Within MS-PBEl, Li7Cu [C2/m, #12] is found to have a DOS near E_F (about ±0.2 eV) of 0.417 states/eV per atom.
Within r2SCAN, CdSnAsSb [Cc, #9] is found to have an E_form of -0.13 eV per atom.
Within PBEsol, Pt2In [P63/mmc] (+2% biaxial strain in the (0001) plane) is found to have a cell volume per atom of 17.1 Å³ per atom.
Within rVV10+SOC, Bi3S4 [R-3m, #166] is found to have a DOS near E_F (about ±0.2 eV) of 0.374 states/eV per atom.
PtAgF6 [R-3, #148] (under 4 GPa pressure) was studied in r2SCAN (remark: doubtful: a missing or small moment may come from starting with too little spin, or none), where its DOS near E_F (about ±0.2 eV) equals 0.970 states/eV per atom.
Ti2Fe2In [P4/mbm, #127] was studied in PBEsol+SOC, where its net spin moment equals 0.49 μ_B/atom.
RhPdBi [P4/nmm, #129] was studied in HISS (remark: doubtful: the cell is unstable against strain in DFT), where its elastic stiffness c11 equals 172.1 GPa, its elastic stiffness c12 equals 111.8 GPa, its elastic stiffness c13 equals 104.7 GPa, its elastic stiffness c33 equals 222.2 GPa and its elastic stiffness c44 equals -38.16 GPa.
Mg2ZnSe2Te [I-4m2, #119] (applied [100]–[001] shear of +3.38%) was studied in evGW@r2SCAN, where its calculated E_gap equals 3.41 eV.
Within PET-OMAD-S+D3(BJ) (machine-learned potential), C2H8IN [C2/m, #12] (under 1.5 GPa pressure) (remark: doubtful: it relaxed to a cell whose proportions differ from the given one's by over 8%) is found to have a wavenumber of the lowest-lying optical phonon at the Brillouin zone centre (negative if imaginary) of 23.69 cm^-1.
Within LDA, Zr3Cr2C2N3 [I4mm, #107] is found to have a DOS near E_F (about ±0.2 eV) of 0.389 states/eV per atom, a degree of spin polarisation around E_F of 43.69 % and a largest atomic spin magnetic moment of 2.887 μ_B.
TaCu3Al [Cmcm] was studied in optB88-vdW (remark: doubtful: it includes the strain energy of another functional's geometry), where its E_form equals -0.02 eV per atom.
HfZr7C4N [R3m] was studied in LDA, where its DOS near E_F (about ±0.4 eV) equals 0.392 states/eV per atom.
Within r2SCAN, Sc3FeO6 [R-3] (remark: not the ground state) is found to have a cell volume per atom of 11.5 Å³ per atom.
SrPtGa6 [P4/mmm, #123] was studied in r2SCAN, where its E_form equals -0.56 eV per atom.
CrRh2 [Cm] was studied in MACE-MPA-0 (machine-learned potential), where its bulk elastic modulus equals 206 GPa.
In the lab, Co (P63/mmc) shows an ordered moment of 1.71 μB (powder, for Co). Co [Cmcm, #63] (FM state) was studied in PBEsol, where its DOS near E_F (about ±0.4 eV) equals 1.001 states/eV per atom, its degree of spin polarisation around E_F equals -49.98 % and its largest atomic spin magnetic moment equals 1.646 μ_B.
BaLaMnRuO6 [I-4, #82] was studied in r2SCAN, where its cell volume per atom equals 12.7 Å³ per atom.
MnRhTe [F-43m] was studied in SevenNet-l3i5 (machine-learned potential), where its longitudinal sound speed in the polycrystalline material equals 4.105 km s⁻¹, its speed of sound (shear waves, polycrystal) equals 1.291 km s⁻¹ and its Debye temperature (elastic) equals 162.4 K.
Within PET-OMat-S (machine-learned potential), Nb10Mo [C2/m, #12] is found to have an E_form of -0.01 eV per atom.
MnAu2Ag6 [P-1] was studied in SevenNet-l3i5 (machine-learned potential), where its wavenumber of the lowest-lying optical phonon at the Brillouin zone centre (negative if imaginary) equals 60.98 cm^-1.
In the lab, unstrained RbCo2Se2 (I4/mmm) shows an ordered moment of 0.59 μB (single crystal, for Co, SQUID-VSM magnetisation). RbCo2Se2 [I4/mmm] (on the lattice of CsCo2Se2) was studied in PBEsol+SOC, where its DOS near E_F (about ±0.2 eV) equals 0.837 states/eV per atom, its largest atomic spin magnetic moment equals 0.844 μ_B and its maximum absolute site-resolved orbital moment m_orb equals 0.018 μ_B.
Within HSE06, MgYRh2Si2 [P-3m1, #164] is found to have a wavenumber of the lowest-lying optical phonon at the Brillouin zone centre (negative if imaginary) of 129.8 cm^-1.
CuInSi2O6 [R3, #146] was studied in r2SCAN, where its density equals 5.616 g/cc, its ⟨d_NN⟩ equals 1.829 Å, its a-axis length equals 4.802 Å, its length of lattice vector c equals 14.68 Å and its avg. NN distance at the Si site (6 neighbors) equals 1.796 Å.
Within PET-OMat-S (machine-learned potential), Co2ZnSn4 [R-3m, #166] (remark: without LO-TO splitting) is found to have a maximum zone-center phonon frequency (no LO-TO splitting) of 210 cm^-1.
SbSO [I4/mmm, #139] (under 6 GPa pressure) was studied in MGGAC, where its DOS near E_F (about ±0.2 eV) equals 0.070 states/eV per atom.
Within rVV10, Sn2MnSe3S3 [Cm, #8] is found to have a density of 4.877 g/cc, a ⟨d_NN⟩ of 2.552 Å, an a-axis length of 13.40 Å, a cell parameter along the b axis of 3.726 Å, a length of lattice vector c of 8.754 Å and a cell angle beta (conventional cell) of 103.0 deg.
In3AsSb2 [P-3m1, #164] (uniaxial ε_[0001] = +1.6%, ε_⊥ = 0) was studied in PBEsol, where its DOS near E_F (about ±0.4 eV) equals 0.533 states/eV per atom.
Within PBEsol, TiAg2Pt [P4/mmm] is found to have a net spin moment of 0.27 μ_B/atom.
Within N12, Ag2CdSnSTe3 [Cc, #9] is found to have a cell volume per atom of 30.8 Å³ per atom.
Within r2SCAN+SOC, W3Si2 [P4/mbm, #127] (+1% (001) biaxial strain) is found to have a DOS near E_F (about ±0.2 eV) of 0.478 states/eV per atom, a strain energy of 3.026 meV atom⁻¹ and an average in-plane stress (σ_xx + σ_yy)/2 (tensile > 0) of 3.246 GPa.
Within r2SCAN, CsRbK2Sr4Bi4 [I4mm, #107] (+0.8% (001) biaxial strain) is found to have a perpendicular strain ε_⊥ along the (001) normal of -0.726 %.
Ca2TiGeO6 [I4/m] was studied in MACE-MPA-0 (machine-learned potential), where its cell volume per atom equals 11.1 Å³ per atom.